DFT results

compound & symmetry & system & experiment & theory & computed bandgap [eV] \\
\hline
triclinic calcium pyrotantalate & P1̄, triclinic & on the lattice of Ca2V2O7 & - & hybrid DFT (HSE06) & 5.8 \\
cubic zinc monoxide & F4̄3m, cubic & - & band gap 3.27 eV (zinc blende) & r2SCAN0 & 3.4 \\
cubic YGaF₆ & Fm3̄m, cubic & -1% biaxial strain in the (001) plane & - & hybrid DFT (HSE06) & 9.1 \\
trigonal Hf₆N₂O & P3̄1m, trigonal & on the lattice of Ti6N2O & - & hybrid DFT (HSE06) & 0.0 \\
trigonal CsYSe₂ & P3̄m1, trigonal & - & - & hybrid DFT (HSE06) & 2.8 \\
Ca6AlGa3As8 & P1 & - & - & GW (G₀W₀@r2SCAN) & 1.6 \\
tetragonal SrPdAl₃ & I4mm, tetragonal & +2.25% shear strain between [001] and [110] & - & vdW-DF3-opt1 & 0.0 \\
cubic calcium difluoride & Fm3̄m, cubic & - & band gap 12.6 eV & BEEF-vdW & 7.3 \\
L21 HfCo₂Ga & - & - & - & HISS & 0.0 \\
orthorhombic Al₃P₂As & Imm2, orthorhombic & at 2 GPa & - & DFT-PBEsol & 1.3 \\
half-Heusler lithium zinc nitride & - & - & band gap 1.91 eV (at an unstated temperature) & GW (G₀W₀@PBE) & 1.4 \\
triclinic lithium metaniobate & P1̄, triclinic & - & LiNbO3 (R3c): optical gap 3.81 eV (powder, direct allowed Tauc fit, UV-Visible Tauc plot) & hybrid DFT (HSE06) & 5.1 \\
tetragonal In₂Ga₃AlAs₆ & P4̄m2, tetragonal & - & - & DFT (r2SCAN) & 0.7 \\
tetragonal Pd₅AgS & P4/mmm, tetragonal & - & - & r2SCAN+rVV10 & 0.0 \\
orthorhombic Sc₂Se₂Te & Immm, orthorhombic & +1.5% biaxial strain in the (100) plane & - & HSE12 & 1.7 \\
InGaAs2 & Cm & on the lattice of InGaSb2 & Ga0.5In0.5As (alloy): band gap 0.8 eV (polycrystal, 100 K, direct, n = 5e16 to 2.5e18 cm-3, photoconductivity) & hybrid DFT (HSE06) & 0.0 \\